DFT results

Calculations on Ag2As2HgMgS6 (#1) with DFT (r2SCAN) yield a ρ_calc of 4.872 g/cm³, a mean nearest-neighbour (NN) spacing of 2.348 angstrom, a unit cell dimension a of 6.555 angstrom, a length of lattice vector b of 6.574 angstrom, a cell parameter along the c axis of 7.761 angstrom and a mean distance d_avg of the 4 nearest atoms from the Mg site of 2.485 angstrom.
Experimentally, Ni (Fm-3m) has a density of 8890 kg/m³ (298 K, 99.6% Ni). Calculations on Ni (P63/mmc) (started as P63/mmc) with DFT-PBEsol yield a ρ_calc of 9.389 g/cm³, a mean nearest-neighbour (NN) spacing of 2.445 angstrom, a unit cell dimension a of 2.445 angstrom, a cell parameter along the c axis of 8.019 angstrom and a minimum pair distance r_min around Ni sites of 2.445 angstrom.
Calculations on Ga3PAs2 (P63mc) with DFT-PBEsol yield an atomic volume of 22 A^3/atom.
Calculations on hafnium zirconate (#115) (-0.8% biaxial strain in the (001) plane) with DFT (LDA) yield a theoretical min. direct gap of 4.281 eV.
Calculations on SSe2TeZn4 (#8) with DFT-PBEsol yield an atomic volume of 23 A^3/atom.
Experiment gives HfRu (Pm-3m) a volume of 16.90 Å³/atom (diffraction). With optB88-vdW, we obtain for CsCl-type HfRu an atomic volume of 17 A^3/atom.
With DFT-PBEsol, we obtain for Co4GeSi (#31) an atomic volume of 11 A^3/atom.
With PET-OMat-S (machine-learned potential), we obtain for CrF4Mn (#65) a frequency of the lowest Γ-point optical mode (negative values denote imaginary frequencies) of -253.9 cm⁻¹.